hexagonal gallium monotelluride in #194, shear strain of +1.8% between the [11-20] and [1-100] directions
functional: HSE06+D3(BJ)
computed band gap: 0.52 eV
measured: GaTe (P63/mmc): smallest direct gap = 1.45 eV (film, optical transmission)

tetragonal Rb2Cd2F4BrCl in #107
functional: r2SCAN+D4
formation energy: -2.34 eV/atom

orthorhombic Hg4CdSe2Te3 in #44, +1% (010) biaxial strain
functional: r²SCAN
remark: without LO-TO splitting
highest zone-center phonon frequency: 164 cm-1

W2IrNi in Pmm2
functional: HISS
volume: 13.8 Å³/atom